Simulation summary

crystal & symmetry & system & functional & remark & result & expt. \\
\hline
ordered InP$_{0.25}$As$_{0.5}$Sb$_{0.25}$ & Cm, No. 8 & - & revPBE+D3(BJ) & - & volume 29.0 Å³ per atom & - \\
Al1 B1 N2 & P3m1, No. 156 & +3% biaxial strain in the (0001) plane & DFT-PBEsol & - & harmonic average of the effective mass of holes over crystal directions 0.877 m₀; strain energy 25.57 meV per atom; average in-plane stress (tensile positive) 15.80 GPa & - \\
Cd2 O4 Sn1 Zn1 & P3m1, No. 156 & - & DFT-PBEsol & - & crystal density 6.356 g/cc; average nearest-neighbor distance 2.124 Å; lattice constant a 3.471 Å; c-axis lattice parameter 11.84 Å; ⟨d⟩ from the Sn site to its 4 NNs 2.269 Å & - \\
ordered ScIn$_{0.5}$Ga$_{0.5}$Se$_{3}$ & P$\bar{3}$m1, No. 164 & - & SevenNet-l3i5 (machine-learned potential) & - & lowest optical phonon frequency at Γ (imaginary shown as negative) -56.13 cm⁻¹ & - \\
FeS & - & sheet & DFT (r2SCAN) & - & density of electronic states g(E) within roughly 0.2 eV on either side of the Fermi level 0.436 states/eV per atom & - \\
Ca1 H4 O4 Zn1 & - & atomically thin sheet & HSE06@PBE & - & calculated band gap 4.68 eV & - \\
Ga2 In1 N6 Sc3 & C2/c, No. 15 & - & DFT-PBEsol & doubtful & effective mass of electrons 0.59 m₀ & - \\
Mn3CoSi4 & R3 & -3% uniaxial strain along [0001], other dimensions held & DFT-PBE & - & density of electronic states g(E) within roughly 0.2 eV on either side of the Fermi level 0.612 states/eV per atom; near-E$_{F}$ spin polarization -15.26 %; largest on-site spin moment 0.617 μB; longitudinal stress in uniaxial tension (+) or compression (−) -12.81 GPa & - \\
Ga1 O3 Sc1 & R3, No. 146 & - & MACE-MPA-0 (machine-learned potential) & - & enthalpy of formation -2.73 eV per atom & - \\
argutite (GeO$_{2}$) & - & - & revPBE & doubtful: it includes the strain energy of another functional's geometry & enthalpy of formation -1.42 eV per atom & formation enthalpy -580.1 kJ/mol (298.15 K) \\
ordered Ga$_{0.5}$Al$_{0.5}$P & R3m, No. 160 & +3.6% shear strain between [0001] and [1-100] & PET-OMat-S (machine-learned potential) & - & lowest optical phonon frequency at Γ (imaginary shown as negative) 72.99 cm⁻¹ & - \\
ordered HfTa$_{1.5}$Nb$_{0.5}$C$_{3}$ & Cm, No. 8 & - & DFT-PBE & - & enthalpy of formation -0.77 eV per atom & - \\
Hf2 Se6 Sn1 & Immm, No. 71 & - & SevenNet-0 (machine-learned potential) & doubtful: it relaxed to a cell whose proportions differ from the given one's by over 8%; without LO-TO splitting & highest optical phonon frequency at Γ 184 cm⁻¹ & - \\
Pd1 Pt1 Se2 & P$\bar{3}$m1, No. 164 & - & DFT (r2SCAN) & - & density of electronic states g(E) within roughly 0.2 eV on either side of the Fermi level 0.435 states/eV per atom & - \\
In2 N4 Sc1 Y1 & Pmm2, No. 25 & -0.8% uniaxial strain along [100] & DFT-PBE & - & effective mass of electrons 0.21 m₀ & - \\
ordered Na$_{0.5}$Li$_{0.5}$FeF$_{3}$ & Amm2, No. 38 & -1% uniaxial strain along [100] & DFT-PBEsol & - & volume 10.6 Å³ per atom & - \\
NaSbP2 & Fd-3m & - & DFT (LDA) & - & density of electronic states g(E) within roughly 0.2 eV on either side of the Fermi level 0.893 states/eV per atom & - \\
Pt1 Si2 Zr1 & Pmn2$_{1}$, No. 31 & - & vdW-DF-cx & - & density of electronic states g(E) within roughly 0.2 eV on either side of the Fermi level 0.273 states/eV per atom & - \\
O8 Ti2 V1 W1 & Pmmm, No. 47 & - & DFT-PBEsol & doubtful: it includes the strain energy of another functional's geometry & enthalpy of formation -2.62 eV per atom & - \\
La5 O9 Y1 & P3m1, No. 156 & +1.2% biaxial strain in the (0001) plane & DFT-PBE & - & calculated minimum direct band gap 3.853 eV & - \\
ordered W$_{0.75}$Mo$_{0.25}$Ge$_{0.75}$Si$_{1.25}$ & Cm, No. 8 & +1.6% uniaxial strain along [001], other dimensions held & SCAN & - & density of electronic states g(E) within roughly 0.4 eV on either side of the Fermi level 0.140 states/eV per atom & - \\
Ga2 N1 P1 & Ima2, No. 46 & C2 order & DFT (LDA) & - & volume 15.3 Å³ per atom & - \\
Cl2 Cs1 Tl1 & P$\bar{3}$m1, No. 164 & - & PET-MAD-S 1.6 (machine-learned potential) & without LO-TO splitting & highest optical phonon frequency at Γ 148 cm⁻¹ & - \\
O8 Si1 Ti3 & Cmmm, No. 65 & on the lattice of Sn3SiO8 & PBE0 & - & calculated band gap 3.64 eV & - \\